Simulation summary

| Formula | Symmetry | System | Theory | Remark | Result | measured |
|---|---|---|---|---|---|---|
| ordered Cd0.5Zn0.5O | P3m1 | +4.5% isotropic strain within the (0001) plane | PBE | without LO-TO splitting | top optical phonon 472 cm-1 | - |
| brunogeierite (GeFe2O4) | - | under an applied pressure of 6 GPa | r2SCAN | - | net moment 1.14 μB/atom | - |
| ordered MoSe1.25Te0.75 | Pm | - | PBE+D3(BJ) | doubtful | mean electronic relative permittivity 15.79; long-wavelength refractive index (mean over directions) 3.974 | - |
| Ti2Te3 | P-31c | +1.6% axial strain in the [0001] direction | r2SCAN | - | volume 25.5 Å³/atom | - |
| CuPt-ordered In0.5Ga0.5Sb | - | under an applied pressure of 4 GPa | PBE | - | theoretical band gap 0.00 eV | In0.5Ga0.5Sb (alloy, F-43m) at ambient pressure: band gap 0.43 eV |
| Hf2GeSiO8 | I-4 | +3% biaxial strain in the (110) plane | HSE06@PBE | - | theoretical band gap 6.03 eV | - |
| cubic SrTiO3 | - | +0.8% isotropic strain within the (001) plane | PW91 | - | theoretical band gap 1.78 eV | unstrained SrTiO3 (Pm-3m): band gap 3.2 eV (bulk) |
| SnO | Pmn2_1 | -2% axial strain in the [001] direction | PBE+D3(BJ) | - | theoretical smallest direct gap 1.917 eV | unstrained SnO (P4/nmm): smallest direct gap 2.27 eV |
| pre-perovskite PbTiO3 | I4/m | - | SevenNet-l3i5 (machine-learned potential) | - | volume 15.4 Å³/atom | volume 14.65 Å³/atom (293 K, diffraction) |
| NbRe3 | P2/m | - | PBEsol | - | density of states within about 0.2 eV of the Fermi level 0.893 states/eV per atom; mean Fermi velocity 5.205 10⁵ m/s; Drude plasma energy (mean over directions) 7.697 eV; resistivity times mean free path, ρλ (mean over directions) 5.511 10⁻¹⁶ Ω m² | - |
| TiPtSSe3 | P3m1 | - | PBE+D3(BJ) | - | volume 20.1 Å³/atom | - |
| SnNbS2Se2 | P3m1 | - | PBE+D3(BJ) | without LO-TO splitting | top optical phonon 345 cm-1 | - |
| CuFeCl4 | Cmmm | - | PBEsol | - | lattice constant a 7.921 Å; lattice constant b 8.814 Å; lattice constant c 3.463 Å; density 3.587 g/cm³; mean distance to the nearest neighbour 2.355 Å | - |
| Ti3C2Si | P63/mmc | - | PBEsol | - | lattice constant a 3.043 Å; lattice constant c 17.59 Å; density 4.608 g/cm³; mean distance to the nearest neighbour 2.191 Å | a = 3.068 Å, density 4.52 g/cm³ (theoretical density from lattice parameters) |
| CoAg2Cu | R3m | - | EAM (force field) | - | elastic constant C44 36.08 GPa; Poisson's ratio (Hill average) 0.355; longitudinal speed of sound in a polycrystal 4.320 km/s; transverse speed of sound in a polycrystal 2.046 km/s; elastic Debye temperature 280.6 K | - |
| C15 MgZn2 | Fd-3m | -3% biaxial strain in the (001) plane, other dimensions held | PBEsol | - | density of states within about 0.2 eV of the Fermi level 0.221 states/eV per atom; mean in-plane stress, positive in tension -6.395 GPa | - |
| Zn5SSe2Te2 | R3m | +1.2% axial strain in the [11-20] direction | PBE | - | lattice constant a 4.148 Å; lattice constant c 50.64 Å; density 5.057 g/cm³; mean distance to the nearest neighbour 2.483 Å; shortest distance from Te to its first shell of neighbours 2.606 Å; longest distance from Te to its first shell of neighbours 2.667 Å | - |
| ordered SnS1.5Te0.5 | R-3m | -1% axial strain in the [11-20] direction | PBEsol | - | volume 25.4 Å³/atom | - |
| NbMoN2 | P-3m1 | at 5 GPa | r2SCAN | - | lattice constant a 2.874 Å; lattice constant c 5.733 Å; density 8.781 g/cm³; mean distance to the nearest neighbour 2.184 Å; shortest distance from Nb to its first shell of neighbours 2.210 Å; longest distance from Nb to its first shell of neighbours 2.210 Å | - |
| Ta4WMo3N8 | C2/m | +1.5% isotropic strain within the (010) plane | PBEsol | - | volume 10.4 Å³/atom | - |
| Ga2AlAs3 | P3m1 | +1.2% isotropic strain within the (0001) plane | PBEsol | - | mean electron mass 0.05 m_e | - |
| KLiNb2O6 | R32 | - | HSE06@PBE | - | theoretical band gap 3.80 eV | - |
| K2GeO3 | C2/c | - | mBJ | - | theoretical smallest direct gap 4.733 eV | - |
| CdHgZn2S4 | P3m1 | +1% biaxial strain in the (0001) plane | r2SCAN | - | hole mass (harmonic mean over directions) 0.516 m_e; energy relative to the unstrained cell 1.364 meV/atom; mean in-plane stress, positive in tension 1.075 GPa | - |